DFT results

compound, space group, system, expt., theory, remark, highest-frequency Γ mode without LO–TO splitting [1/cm]
Hg2 Sn1 Te4 Zn1, "Pmm2, no. 25", -, -, GGA-PBEsol, without LO-TO splitting, 192
Ca1 In1 La2 S1, "P4/mmm, no. 123", -, -, WC, without LO-TO splitting, 412
Cu1 O4 Sr2 Zn1, "P4/mmm, no. 123", (001) plane strained biaxially by -1%, -, r²SCAN, without LO-TO splitting, 764
H2 Rb2 Te1, "C2/c, no. 15", -, -, PET-OMat-S (machine-learned potential), without LO-TO splitting, 4176
Au1 Cl1, "I41/amd, no. 141", -, -, GGA-PBEsol, without LO-TO splitting, 334
Sn3HfO8, Cmmm, -, -, r²SCAN, without LO-TO splitting, 773
Ba2 S1 Se1 Te2, "P1, no. 1", (001) plane strained biaxially by -1.2%, -, GGA-PBEsol, without LO-TO splitting, 200
As2 K3 Na2 Rb1, "P3m1, no. 156", -, -, HSE, without LO-TO splitting, 159
Ge1 Ti5, "Cmmm, no. 65", at the lattice parameters of Ti5Sn, -, HSE, without LO-TO splitting, 274
Ba2SrInC, P4/mmm, -, -, MACE-MPA-0 (machine-learned potential), without LO-TO splitting, 260
Mo2Si, I4/mcm, -, -, optPBE-vdW, without LO-TO splitting, 451
Mo1 Nb2 Si2, "P4/mbm, no. 127", -, -, GGA-PBEsol, without LO-TO splitting, 470
Al1 O7 Si2 Y1, "C2, no. 5", -, -, MACE-MPA-0 (machine-learned potential), without LO-TO splitting, 950
Ca1 S3, "Aea2, no. 41", at the lattice parameters of SrS3, -, PET-OMAD-S (machine-learned potential), without LO-TO splitting, 465
HgZnSe2, P-4m2, at 1.5 GPa, -, GGA-PBEsol, without LO-TO splitting, 216
CsIF, I4/mmm, -, -, r²SCAN, without LO-TO splitting, 240
Fe1 Ni4, "Immm, no. 71", -, -, GGA-PBEsol, without LO-TO splitting, 280
In1 O3 Sb1, "R3m, no. 160", 3 GPa, -, r²SCAN, without LO-TO splitting, 707
Al1 B1 P2, "R3m, no. 160", 2 GPa, -, PET-OMat-S+D3(BJ) (machine-learned potential), without LO-TO splitting, 729
stannite Cu2ZnGeSe4, "I-42m, no. 121", -, -, SOGGA, without LO-TO splitting, 265
calcite-type MgCO3, -, 10 GPa, "MgCO3 (R-3c) at ambient pressure: highest zone-centre phonon = 1446 cm⁻¹ (single crystal, Raman)", PET-OMAD-S (machine-learned potential), without LO-TO splitting, 1480
At2 H1 Sc1, "P63/mmc, no. 194", at the lattice parameters of YHAt2, -, r2SCAN+D3(BJ), without LO-TO splitting, 855
Ca2Ir2GaSi, P4mm, -, -, GGA-PBEsol, without LO-TO splitting, 357
C1 Ge5 Si2, "Pmm2, no. 25", -, -, r²SCAN, without LO-TO splitting, 587